Calculated properties

Q: What does GLLB-SC give for a sheet of 1T-HfSe2 [P-3m1] (2 layers)?
A: The mean electron mass is 0.37 m_e.

Task: estimate the GFN1-xTB (tight binding) result for monoclinic SnSi5C6 [Cm].
Answer: mean electron mass 0.44 m_e

Q: What does r2SCAN give for orthorhombic CdGa2S4 [Ama2]?
A: The mean electron mass is 0.25 m_e.
Experimentally, CdGa2S4 (I-4) has an electron mass of 0.19 m_e (single crystal, in the basal plane, 10 K, analysis of measured exciton spectra).

Q: What does r²SCAN+D3(BJ) give for InGaSe2 [P63mc]?
A: The mean electron mass is 0.12 m_e.

Q: What does PBE give for monoclinic Hf2SnSiO8 [Pm]?
A: The mean electron mass is 0.44 m_e.

Q: What does LDA give for a two-dimensional crystal of tetragonal ordered Zn0.25Cd0.75Se [I-42m] (2 layers thick)?
A: The mean electron mass is 0.22 m_e.

Task: estimate the LDA (VWN) result for Cd3Br4Cl2 [P-1].
Answer: mean electron mass 0.27 m_e

Q: What does rev-vdW-DF2 give for a two-dimensional crystal of monoclinic HfSn2S5Se [Cm] (1-layer)?
A: The mean electron mass is 0.54 m_e.